Calculated properties

| Compound | Space group | System | Method | Remark | Result | measured |
|---|---|---|---|---|---|---|
| GaAl₂N₃ | Immm | +1.5% equibiaxial strain in (010) | G0W0+BSE | - | refractive index at 589 nm with excitons 2.398 | GaAl2N3 (alloy, P63mc): refractive index 2.211 (film, along c, prism coupling at 632.8 nm) |
| NaCaCoH₆ | F4̄3m | - | evGW0@r2SCAN | - | theoretical smallest direct gap 4.083 eV | - |
| Sr₂CaPbTe₄ | P2/m | uniaxial ε_[001] = +1.5%, ε_⊥ = 0 | PBEsol | - | static permittivity 17.7 | - |
| ScSbO₄ | C2/m | - | SevenNet-l3i5 (machine-learned potential) | - | energy of formation -2.27 eV per atom | - |
| copper chromium diselenide (CuCrSe₂) | R3m | at a pressure of 10 GPa | PBEsol | without LO-TO splitting | top optical phonon 319 cm⁻¹ | - |
| Cs₃K₂AgSb₂ | R3̄m | - | PBEsol | - | volume 40.1 Å³ per atom | - |
| L12 Pt₃Sn | Pm3̄m | -1% equibiaxial strain in (001) | r2SCAN+SOC | - | volume 16.2 Å³ per atom | unstrained Pt3Sn (Pm-3m): volume 16.00 Å³/atom (diffraction) |
| MgYPdAg | F-43m | - | SG4 | - | density of states within about 0.2 eV of the Fermi level 0.633 states/eV per atom; mean Fermi velocity 6.053 10⁵ m/s; Drude plasma energy (mean over directions) 6.017 eV; resistivity times mean free path, ρλ (mean over directions) 9.351 10⁻¹⁶ Ω m² | - |
| Ba3SrHf4O12 | Amm2 | +1.2% biaxial strain in the (001) plane | r2SCAN | - | volume 14.6 Å³ per atom | - |
| LaGaSe₂ | Pmc2₁ | - | PET-OMat-S (machine-learned potential) | - | shear modulus (Hill average) 32.41 GPa; Young's modulus (Hill average) 81.51 GPa; Poisson's ratio (Hill average) 0.257; longitudinal speed of sound in a polycrystal 4.059 km/s; transverse speed of sound in a polycrystal 2.320 km/s; elastic Debye temperature 261.5 K | - |
| ScSb₃Se₄Te₂ | Cm | - | rVV10 | - | energy of formation -0.52 eV per atom | - |
| SrHgIn₂Ge | I4mm | - | PET-MAD-S 1.6 (machine-learned potential) | without LO-TO splitting | top optical phonon 179 cm⁻¹ | - |
| Zr₂Sn | P4/nmm | - | HSE12s | - | volume 22.9 Å³ per atom | - |
| VPd₂Cu | P4/mmm | - | r2SCAN | - | density of states within about 0.2 eV of the Fermi level 0.830 states/eV per atom; mean Fermi velocity 3.641 10⁵ m/s; Drude plasma energy (mean over directions) 5.196 eV; Drude plasma energy (in the basal plane) 5.458 eV; Drude plasma energy (along c) 4.625 eV; resistivity times mean free path, ρλ (mean over directions) 7.919 10⁻¹⁶ Ω m² | - |
| YNiC₂ | Amm2 | - | r2SCAN | - | density of states within about 0.2 eV of the Fermi level 0.284 states/eV per atom; mean Fermi velocity 3.889 10⁵ m/s; shear modulus (Hill average) 103.2 GPa; Young's modulus (Hill average) 256.3 GPa; Poisson's ratio (Hill average) 0.242; longitudinal speed of sound in a polycrystal 7.185 km/s | - |
| Y₂RuSi | P4/mmm | - | HSE06 | - | lowest optical phonon at the zone centre (negative if imaginary) 109.2 cm⁻¹ | - |